DFT results

| Compound | Symmetry | Case | observed | Functional | Calculated direct gap E$_g$,dir [eV] |
|---|---|---|---|---|---|
| rhombohedral CdGeCl$_6$ | R3 | two-dimensional (2D) nanosheet, 2 layers | - | HSE06@PBE | 3.827 |
| monoclinic HfZrSe$_4$ | C2/m | two-dimensional (2D) nanosheet, 1 layer | - | r2SCAN+rVV10 | 0.872 |
| wurtzite GaSb | P63mc | (10-10) surface, 11.4 Å film | GaSb (P63mc): band gap = 0.84 eV (nanostructure, monochromated valence EELS onset) | PBE | 0.603 |
| α-CdSO4 | Pmn21 | (100) surface, 6.6 Å film | - | HSE06@PBE | 4.989 |
| zinc-blende SnC | F-43m | (110) surface, 5.3 Å film, hydrogen-capped | - | LDA | 2.491 |
| GeSiO4 | C2 | (001) surface, 6.3 Å film | - | PBE | 2.858 |
| trigonal InAl$_2$P$_2$As | P3m1 | (11-20) slab, 6.0 Å film | - | HSEsol | 1.188 |
| zinc-blende HfC | F-43m | (110) surface, 3.5 Å film | - | PBEsol | 0.717 |